Computed values

1. 4H-SnS2 (P6_3mc), +3.6% shear, axes [0001] and [1-100]: GW (G₀W₀@r²SCAN) calculated direct band gap 2.770 eV; vs experiment: unstrained SnS2 (CdI2 type (C6), P-3m1): smallest direct gap = 2.88 eV (direct transition, optical absorption)
2. chalcopyrite CuAlTe2: WC calculated direct band gap 1.076 eV; vs experiment: band gap = 2.06 eV
3. KBeSb (P6_3/mmc): HSE06 hybrid DFT calculated direct band gap 1.684 eV
4. ordered Rb0.75Na0.25I2 (Cm): DD-RSH-CAM+SOC calculated direct band gap 2.261 eV
5. r-BN (R3m), +2% biaxial strain in the (0001) plane: DD-RSH-CAM calculated direct band gap 7.103 eV; vs experiment: BN (hexagonal (layered), P63/mmc): smallest direct gap = 6.42 eV (film, 300 K, photocurrent excitation spectroscopy)
6. Li3TaO4 (C2/m): HSE06 hybrid DFT calculated direct band gap 4.417 eV; vs experiment: Li3TaO4 (alloy, Fm-3m): smallest direct gap = 4.95 eV (diffuse reflectance)
7. hexagonal Ga2S3 (P6_1), biaxially strained by +2% in the (11-20) plane, cell otherwise fixed: HSE06 hybrid DFT calculated direct band gap 2.841 eV; vs experiment: unstrained Ga2S3 (Cc): band gap = 2.8 eV
8. HgMoO4 (C2/c), biaxially strained by +2.4% in the (100) plane, cell otherwise fixed: r²SCAN+SOC calculated direct band gap 2.811 eV
9. α-AgGaO2, uniaxial [0001] strain of -2%: DFT (PBEsol) calculated direct band gap 2.068 eV; vs experiment: unstrained AgGaO2 (Pna21): band gap = 2.19 eV (powder)
10. InGa2AlSb4 (P3m1): PBE0 calculated direct band gap 1.200 eV
11. Na2InI3 (Immm): HSE06 hybrid DFT calculated direct band gap 2.982 eV
12. CsC2O2 (C2/m): r2SCAN meta-GGA calculated direct band gap 3.156 eV
13. Rb2BaThS4 (P2/m): DFT (PBEsol) calculated direct band gap 2.243 eV
14. Sc2InAlN4 (Cmmm): HSE06 hybrid DFT calculated direct band gap 2.070 eV
15. Hf2SnSSe5 (P3m1), uniaxial [11-20] strain of +0.8%: RS-DDH calculated direct band gap 1.742 eV
16. ordered Ga0.625In0.375N (P3m1): r²SCANh calculated direct band gap 1.333 eV